With PBEsol, we obtain for Mo3W2Nb [#12] ((001) plane strained biaxially by +1.6%, remaining dimensions unchanged) a density of states within about 0.2 eV of the Fermi level of 0.488 states/eV per atom.
Calculations on CoPt3Ni2Si3 [P3m1] with TPSS yield a density of states within about 0.2 eV of the Fermi level of 0.436 states/eV per atom.
With LDA, we obtain for Sc2CN [P4/mmm] a density of states within about 0.2 eV of the Fermi level of 0.415 states/eV per atom and a mean Fermi velocity of 5.512 10⁵ m/s.
With rev-vdW-DF2, we obtain for HfSnS3Se [Cm] (-2% biaxial strain in the (001) plane) (remark: doubtful) a density of states within about 0.2 eV of the Fermi level of 0.168 states/eV per atom.
Calculations on simple cubic Si with revPBE yield a density of states within about 0.2 eV of the Fermi level of 0.435 states/eV per atom and a mean Fermi velocity of 13.22 10⁵ m/s.
Calculations on rock-salt ScN (+2.4% uniaxial deformation along [110], cell otherwise fixed) with LDA yield a density of states within about 0.2 eV of the Fermi level of 0.035 states/eV per atom, an energy relative to the unstrained cell of 8.287 meV/atom and a uniaxial stress, positive in tension of 10.31 GPa.
Calculations on ZrNBr [#65] (at 6 gigapascals) with r2SCAN yield a density of states within about 0.2 eV of the Fermi level of 0.240 states/eV per atom.
Calculations on AlB3N2As2 [R3m] with GFN1-xTB (tight binding) yield a density of states within about 0.2 eV of the Fermi level of 0.038 states/eV per atom.
With PBEsol, we obtain for NiPtGe2 [#26] (-1% [001] uniaxial strain) a density of states within about 0.2 eV of the Fermi level of 0.312 states/eV per atom.
With WC, we obtain for BaCa3S [#221] a density of states within about 0.2 eV of the Fermi level of 1.041 states/eV per atom.
With PBE, we obtain for TcN [P63/mmc] a density of states within about 0.2 eV of the Fermi level of 0.653 states/eV per atom and a mean Fermi velocity of 5.425 10⁵ m/s.
With PBEsol, we obtain for L12 Zn3Nb [#221] a density of states within about 0.2 eV of the Fermi level of 0.340 states/eV per atom and a mean Fermi velocity of 5.555 10⁵ m/s.
Calculations on Bi [#129] with SCAN (remark: doubtful) yield a density of states within about 0.2 eV of the Fermi level of 0.549 states/eV per atom and a mean Fermi velocity of 14.00 10⁵ m/s.
With r2SCAN, we obtain for a 2D form of TaTe2 a density of states within about 0.2 eV of the Fermi level of 0.883 states/eV per atom.
With PBE, we obtain for RhFeSc [#74] (biaxial ε∥ = +1.5%, (001) plane) a density of states within about 0.2 eV of the Fermi level of 0.830 states/eV per atom, a spin polarisation near the Fermi level of 0.77 %, a largest spin moment on one atom of 2.264 μB, an energy relative to the unstrained cell of 3.683 meV/atom and a mean in-plane stress, positive in tension of 2.616 GPa.
Calculations on TiSeS [#156] with PBE+D3(BJ) (remark: doubtful) yield a density of states within about 0.2 eV of the Fermi level of 0.273 states/eV per atom.
Calculations on ReTiGe [#189] (+2% [11-20] uniaxial strain) with WC (remark: doubtful: the k-mesh, or the interpolation on it, may be too coarse) yield a density of states within about 0.2 eV of the Fermi level of 0.237 states/eV per atom.
With PBEsol, we obtain for Ni3Co3Sb2 [#99] (+1% [100] uniaxial strain) a density of states within about 0.2 eV of the Fermi level of 0.757 states/eV per atom, a spin polarisation near the Fermi level of -22.63 %, a largest spin moment on one atom of 0.555 μB, an energy relative to the unstrained cell of 0.848 meV/atom and a uniaxial stress, positive in tension of 2.218 GPa.
Calculations on TaFeBa2O6 [#123] (at 6 gigapascals) with PBEsol yield a density of states within about 0.2 eV of the Fermi level of 0.260 states/eV per atom, a spin polarisation near the Fermi level of -39.88 % and a largest spin moment on one atom of 3.096 μB.
Calculations on NbO2 [#141] (biaxial ε∥ = -1.5%, (110) plane) with r2SCAN yield a density of states within about 0.2 eV of the Fermi level of 0.230 states/eV per atom, an energy relative to the unstrained cell of 5.018 meV/atom and a mean in-plane stress, positive in tension of -4.285 GPa.
Calculations on Ga3N2Sb [P3m1] (+0.75% biaxial strain in the (0001) plane) with LDA (remark: doubtful: the k-mesh, or the interpolation on it, may be too coarse) yield a density of states within about 0.2 eV of the Fermi level of 0.187 states/eV per atom.
Calculations on NiFeC2O6 [#148] with PBE (remark: not the ground state) yield a density of states within about 0.2 eV of the Fermi level of 0.734 states/eV per atom, a spin polarisation near the Fermi level of -43.04 % and a largest spin moment on one atom of 3.590 μB.
With r2SCAN, we obtain for NbRh [Pmma] a density of states within about 0.2 eV of the Fermi level of 0.947 states/eV per atom and a mean Fermi velocity of 4.212 10⁵ m/s.
Calculations on PdPtFe2 [#65] (lattice fixed to that of Fe2PtNi) with r2SCAN yield a density of states within about 0.2 eV of the Fermi level of 0.507 states/eV per atom, a mean Fermi velocity of 5.310 10⁵ m/s, a spin polarisation near the Fermi level of -44.01 % and a largest spin moment on one atom of 3.021 μB.
Calculations on Zr2CN [#123] (-1.5% [001] uniaxial strain) with LDA yield a density of states within about 0.2 eV of the Fermi level of 0.244 states/eV per atom, a mean Fermi velocity of 8.061 10⁵ m/s, an energy relative to the unstrained cell of 4.710 meV/atom and a uniaxial stress, positive in tension of -8.572 GPa.
With r2SCAN, we obtain for AuSbO2 [R-3m] (at 10 GPa) (remark: doubtful) a density of states within about 0.2 eV of the Fermi level of 0.051 states/eV per atom.
Calculations on Ti2GaAl [Cmmm] with LDA yield a density of states within about 0.2 eV of the Fermi level of 0.841 states/eV per atom and a mean Fermi velocity of 3.196 10⁵ m/s.
Calculations on L21 SnFeRu2 with PBE (remark: doubtful) yield a density of states within about 0.2 eV of the Fermi level of 0.560 states/eV per atom, a mean Fermi velocity of 3.709 10⁵ m/s and a spin polarisation near the Fermi level of 58.35 %.
Calculations on Ti2W3CN4 [P3m1] (-1.5% biaxial strain in the (0001) plane) with MS2 yield a density of states within about 0.2 eV of the Fermi level of 0.383 states/eV per atom.
With LAK, we obtain for SnPbZn2 [#6] (biaxial ε∥ = +2%, (001) plane) a density of states within about 0.2 eV of the Fermi level of 0.363 states/eV per atom and a mean Fermi velocity of 11.56 10⁵ m/s.
With PBEsol, we obtain for Cd2SnSe2Te [#71] (lattice fixed to that of SnGe2Se2Te) a density of states within about 0.2 eV of the Fermi level of 0.208 states/eV per atom.
Calculations on L12 Fe3Pt [Pm-3m] with LDA yield a density of states within about 0.2 eV of the Fermi level of 1.695 states/eV per atom, a mean Fermi velocity of 2.685 10⁵ m/s, a spin polarisation near the Fermi level of 23.50 % and a largest spin moment on one atom of 1.982 μB. Experiment gives Fe3Pt (Pm-3m) an ordered moment of 2.7 μB (for Fe).